Computed values

Formula, Symmetry, System, Method, Remark, Volume [Å³/atom], lab value
intermetallic TiZr, #139, -, r2SCAN+SOC, -, 20.1, -
TiSi3C4, #38, +1% isotropic strain within the (001) plane, mBEEF, -, 11.1, -
NbGa3, I4/mmm, +0.8% uniaxial strain along [001], HSEsol, -, 15.4, unstrained NbGa3 (I4/mmm): volume 15.69 Å³/atom (diffraction)
Pb3Hf2TiO9, P3m1, -, GGA-PBEsol, -, 13.5, -
chalcopyrite ZnGeAs2, #122, +2.4% isotropic strain within the (001) plane, GGA-PBEsol, -, 22.9, unstrained ZnGeAs2 (I-42d): volume 22.40 Å³/atom (diffraction)
Sr2YScNi4Zn2, C222, -, PET-OMat-S (machine-learned potential), -, 20.1, -
aluminum arsenide AlAs, -, +1.5% isotropic strain within the (110) plane, GFN1-xTB (tight binding), -, 22.1, unstrained AlAs (F-43m): volume 22.67 Å³/atom (diffraction)
Pb4SnTe5, R-3m, -, GGA-PBEsol, -, 33.0, -
Ta2Si3C5, P3m1, -, MACE-MPA-0 (machine-learned potential), -, 12.1, -
MgCN2, #166, +1% isotropic strain within the (0001) plane, GGA-PBEsol, -, 11.0, -
Ti2Sn3S7Se3, #156, under uniaxial strain of +0.75% in the [11-20] direction, HSE06+D3(BJ), doubtful, 21.3, -
intermetallic RuIr, #187, -, LDA+SOC, -, 13.6, -